DFT results

Mg5ZnO6 (C2/m), +1.2% biaxial strain in the (001) plane
functional: PET-OMAD-S (machine-learned potential)
ΔE vs. the undeformed cell: 2.526 meV/atom
mean in-plane normal stress in the tension-positive convention: 3.497 GPa

rhombohedral Ti7NbC4 (#160)
functional: AM05
electronic density of states near the Fermi level (within about 0.4 eV): 0.564 states/eV per atom

ScNiO3 (P4mm), at 3 GPa
functional: GGA-PBEsol
ΔV/V: -2.167 %

orthorhombic CuGe3Te4 (#65), uniaxial strain ε = -0.8% along [001]
functional: GGA-PBE
lattice parameter along the a axis: 8.296 Å
length of lattice vector b: 11.75 Å
c-axis lattice parameter: 4.117 Å
theoretical density: 6.555 g/cm³
mean NN distance: 2.888 Å
smallest first-neighbour distance of germanium: 2.923 Å

tetragonal Cs2BaSnI6 (#83)
functional: GGA-PBEsol
m_h* (harmonic average over directions): 0.394 m₀

nickelskutterudite (NiAs3) (#204)
functional: revPBE
electronic density of states near the Fermi level (within about 0.4 eV): 0.489 states/eV per atom

cubic K2Se (#225), keeping the K2S lattice
functional: PW91
calculated band-gap energy: 2.59 eV

orthorhombic SiO2 (#40)
functional: WC
m_h* (harmonic average over directions): 4.288 m₀

orthorhombic FeSe2
functional: GGA-PBEsol
remark: doubtful
V/N: 16.0 Å³ per atom
experiment: volume 16.48 Å³/atom (50 K, diffraction)

Mn6SnGe (P4/mmm), +0.5% uniaxial strain along [100]
functional: GGA-PBE
remark: not the ground state
calculated band-gap energy: 0.00 eV

hexagonal MgZnGeSb2 (#187)
functional: PET-MAD-S 1.6 (machine-learned potential)
lowest zone-center optical phonon frequency (negative if imaginary): 16.22 cm⁻¹

CoPd (R-3m), -1.5% uniaxial strain along [0001]
functional: MEAM (force field)
ΔE vs. the undeformed cell: 2.964 meV/atom
uniaxial stress σ (positive in tension): -4.742 GPa

rocksalt ScS (#225), +0.75% isotropic strain within the (110) plane
functional: r2SCAN meta-GGA
remark: without LO-TO splitting
maximum zone-center phonon frequency (no LO-TO splitting): 314 cm⁻¹

SnGeSi2O8 (P2/m), +2% uniaxial strain along [010]
functional: GGA-PBE
lowest zone-center optical phonon frequency (negative if imaginary): 144.6 cm⁻¹
relative permittivity ε_r (electronic contribution, averaged over directions): 4.136
isotropically averaged refractive index n(λ → ∞): 2.034

tetragonal BaPbTi2O6 (#99)
functional: GGA-PBE
V/N: 13.5 Å³ per atom

Y4P2Te3 (P-6m2)
functional: rSCAN
calculated band-gap energy: 0.00 eV

tetragonal CuH2 (#136)
functional: GGA-PBEsol
electronic density of states near the Fermi level (within about 0.2 eV): 0.144 states/eV per atom

cubic TiW2Al (#225)
functional: MACE-MPA-0 (machine-learned potential)
remark: doubtful: the cell is unstable against strain in DFT
second-order elastic constant C11: 128.4 GPa
second-order elastic constant C12: 182.3 GPa
second-order elastic constant C44: 71.35 GPa

orthorhombic KCNSe (#57)
functional: GGA-PBEsol
remark: doubtful
m_h* (harmonic average over directions): 1.328 m₀

cubic PbTiO3 (Pm-3m), started as Pmmm
functional: DFT-LDA
calculated minimum direct band gap: 1.518 eV

Sn2CSiO8 (C2)
functional: GGA-PBE
V/N: 14.3 Å³ per atom

tetragonal ZnSnO2 (#129)
functional: DFT-LDA
V/N: 13.6 Å³ per atom

trigonal ZrPt2Se6 (#164)
functional: GFN1-xTB (tight binding)
remark: doubtful: it relaxed to a cell whose proportions differ from the given one's by over 8%
V/N: 20.2 Å³ per atom

zincblende GaSb (#216)
functional: GGA-PBEsol
remark: without LO-TO splitting
maximum zone-center phonon frequency (no LO-TO splitting): 218 cm⁻¹
experiment: highest zone-centre phonon 225.6 cm⁻¹ (zinc blende, Raman scattering)